Computed values

[PBE] Cd3ZnSe2Te2 (P3m1) (remark: without LO-TO splitting): highest phonon wavenumber at q = 0 (without LO–TO splitting) = 201 cm^-1
[PET-MAD-S 1.6 (machine-learned potential)] Ag3SCl (R3, No. 146) (remark: without LO-TO splitting): highest phonon wavenumber at q = 0 (without LO–TO splitting) = 281 cm^-1
[bond-order (force field)] ZnTe (P6422, No. 181) (remark: doubtful: it relaxed to a cell whose proportions differ from the given one's by over 8%; without LO-TO splitting): highest phonon wavenumber at q = 0 (without LO–TO splitting) = 252 cm^-1; vs lab value: ZnTe (F-43m): highest zone-centre phonon = 176.8 cm⁻¹ (inelastic neutron scattering at room temperature)
[Stillinger-Weber (force field)] CdHgSTe (P3m1, No. 156), (0001) biaxial strain, ε = +0.8% (remark: without LO-TO splitting): highest phonon wavenumber at q = 0 (without LO–TO splitting) = 324 cm^-1
[SevenNet-l3i5+D3(BJ) (machine-learned potential)] RbAgO (P4/nmm, No. 129) (remark: doubtful: it relaxed to a cell whose proportions differ from the given one's by over 8%; without LO-TO splitting): highest phonon wavenumber at q = 0 (without LO–TO splitting) = 602 cm^-1
[PBE] TiAl2 (Fm-3m, No. 225), in the PtAl2 lattice (remark: without LO-TO splitting): highest phonon wavenumber at q = 0 (without LO–TO splitting) = 379 cm^-1
[PET-OMat-S (machine-learned potential)] CsPbBr2I (P4/mmm, No. 123), under biaxial strain of +1.6% in the (100) plane, other dimensions fixed (remark: without LO-TO splitting): highest phonon wavenumber at q = 0 (without LO–TO splitting) = 62 cm^-1
[SevenNet-0 (machine-learned potential)] NbZr2O6 (Immm, No. 71) (remark: without LO-TO splitting): highest phonon wavenumber at q = 0 (without LO–TO splitting) = 535 cm^-1